Calculated properties

PBE gives K4NaCl5 (R-3m) a computed E_gap of 4.95 eV.
revTPSS gives Li4SrPb3N4 (I-42m) a computed E_gap of 0.00 eV.
HSE06@PBE predicts that a free-standing 2D crystal of P-AuBr (2-layer) has a computed E_gap of 2.51 eV.
PBE gives the (010) surface plane of ordered Zr0.5Ti0.5O2 (P2/c, monoclinic) (11.0-Å-thick slab) a computed E_gap of 2.73 eV. As measured, bulk Zr0.5Ti0.5O2 (alloy, Pbcn) has a band gap of 3.65 eV (diffuse reflectance at room temperature).